Computed values

| Compound | Symmetry | System | measured | Functional | Remark | Result |
|---|---|---|---|---|---|---|
| Bi₃Hg₄K | P4/mmm | - | - | DFT-LDA | - | calculated band gap 0.0 eV |
| BaSrScSbO6 | R3 | - | - | DFT-LDA | - | mean electron mass 0.60 m_e |
| Au₂PtLu₃ | P4/mmm | - | - | HSE06 hybrid DFT | - | calculated band gap 0.0 eV |
| AlMo₂Ti₃ | P4/mmm | - | - | DFT (PBEsol) | - | density of states within about 0.2 eV of the Fermi level 1.014 states/eV per atom |
| C16H6Cl2N4 | P21/c | at 3 GPa | - | HSE06+D3(BJ) | - | calculated band gap 2.0 eV |
| Hf₃Pb₄O₁₀ | I4/mmm | on the lattice of Ba4Hf3O10 | - | mTASK | - | hole mass (harmonic mean over directions) 0.835 m_e |
| AlGaIn₂N₄ | Amm2 | -0.5% uniaxial strain along [100] | - | HSE06 hybrid DFT | - | onset of strong absorption (10 per μm) 3.574 eV; reflectance at 589 nm 18.34 %; refractive index at 589 nm 2.493; extinction coefficient at 589 nm 0.105; refractive index at 193 nm 2.673; extinction coefficient at 193 nm 0.797 |
| As₄GeS₈ | F4̄3m | at 3 GPa | - | rSCAN | - | volume 21 Å³/atom |
| VTlF₈ | Amm2 | -1% uniaxial strain along [001] | - | HSE06 hybrid DFT | - | longest distance from V to its first shell of neighbours 1.952 Å; mean transverse strain 0.416 % |
| Au₃Na₂CsSb₂ | R3̄m | - | - | HSE06 hybrid DFT | - | onset of strong absorption (10 per μm) 1.608 eV; reflectance at 589 nm 41.20 %; refractive index at 589 nm 4.000; extinction coefficient at 589 nm 1.487; refractive index at 193 nm 1.171; extinction coefficient at 193 nm 1.329 |
| AuSe₂Br₆ | P1̄ | at 1 GPa | - | r2SCAN+D3(BJ) | - | lattice constant a 4.132 Å; lattice constant b 7.610 Å; lattice constant c 8.713 Å; density 5.297 g/cm³; mean distance to the nearest neighbour 2.406 Å |
| NiCo₅ZrGe₆ | Cmm2 | -2% biaxial strain in the (010) plane | - | PBEsol+DMFT | - | largest lasting moment of a d shell in the paramagnet 0.209 μB; largest instantaneous moment of a d shell 1.402 μB; mass enhancement of the quasiparticles 1.338 |
| Bi₃Au₃Te₅Se | Cm | - | - | DFT (PBEsol) | - | Poisson's ratio (Hill average) 0.407; longitudinal speed of sound in a polycrystal 2.166 km/s; transverse speed of sound in a polycrystal 0.857 km/s; elastic Debye temperature 93.55 K |
| C₈H₈BrNO₂ | P2₁ | - | - | DD-r2SCANH | - | calculated band gap 4.9 eV |
| NbTaN₂ | Imm2 | - | - | r2SCAN meta-GGA | - | density of states within about 0.2 eV of the Fermi level 0.042 states/eV per atom |
| Zr₂HfS₂Se₄ | P3m1 | - | - | rev-vdW-DF2 | - | lowest optical phonon at the zone centre (negative if imaginary) 21.25 cm⁻¹ |
| Nb₂PdS₆ | C2/m | +2.4% biaxial strain in the (010) plane | - | vdW-DF2 | - | density of states within about 0.2 eV of the Fermi level 0.161 states/eV per atom; energy relative to the unstrained cell 7.210 meV/atom; mean in-plane stress, positive in tension 2.051 GPa |
| Ga₂ZnIr₂Co₂Ru | P4mm | - | - | MACE-MPA-0 (machine-learned potential) | - | energy of formation -0.1 eV/atom |
| PbCO₃ | Pmmn | at 4 GPa | - | DFT-LDA | doubtful | hole mass (harmonic mean over directions) 2.381 m_e |
| Cd₃MgTe₄ | I4̄2m | -1.5% biaxial strain in the (110) plane | - | DFT (PBEsol) | - | hole mass (harmonic mean over directions) 0.231 m_e; energy relative to the unstrained cell 3.207 meV/atom; mean in-plane stress, positive in tension -0.931 GPa |
| Sn₂ZnSr | Cmcm | - | - | r2SCAN meta-GGA | - | density of states within about 0.2 eV of the Fermi level 0.255 states/eV per atom |
| C₅H₆N₂O₄ | P1̄ | at 6 GPa | - | rVV10 | doubtful | mean electron mass 2.44 m_e |
| Pt₃Fe | I4/mmm | +0.75% biaxial strain in the (001) plane | - | PBEsol+DMFT | - | largest lasting moment of a d shell in the paramagnet 2.762 μB; largest instantaneous moment of a d shell 2.938 μB |
| AuFe₈ | Immm | spins ferromagnetic | - | HSE06 hybrid DFT | - | net moment 2.6 μB/atom |
| AlIn₃N₃Sb | P3m1 | - | - | HSEsol | - | density of states within about 0.2 eV of the Fermi level 0.137 states/eV per atom |
| Nb₂GeSe₂ | R3̄m | - | - | PET-MAD-S 1.6 (machine-learned potential) | doubtful: it includes the strain energy of another functional's geometry | energy of formation -0.6 eV/atom |
| Ba2OsP2 | I4/mmm | at 4 GPa | - | AM05 | - | density of states within about 0.2 eV of the Fermi level 0.479 states/eV per atom; spin polarisation near the Fermi level -29.77 %; largest spin moment on one atom 0.173 μB |
| AlB2-type MnB₂ | P6/mmm | - | saturation moment per atom = 0.0833 μB (AlB2 type, bulk magnetic measurements) | SCAN | - | net moment 0.0 μB/atom |
| GaS | R3̄m | -1.2% uniaxial strain along [11-20] | GaS (3-layer polytype, R-3m): band gap = 2.55 eV (film, room-temperature photoluminescence) | rev-vdW-DF2 | - | calculated band gap 1.5 eV |
| TaHf₃S₂Te₅Se | Pm | +1.5% biaxial strain in the (010) plane | - | HSE06+D3(BJ) | - | density of states within about 0.4 eV of the Fermi level 0.292 states/eV per atom; energy relative to the unstrained cell 3.158 meV/atom; mean in-plane stress, positive in tension 1.277 GPa |
| CuAgCa₂As₂ | P6̄m2 | - | - | MACE-MPA-0 (machine-learned potential) | - | energy of formation -0.7 eV/atom |
| YAgS₂ | R3m | - | - | HSE06 hybrid DFT | - | volume 24 Å³/atom |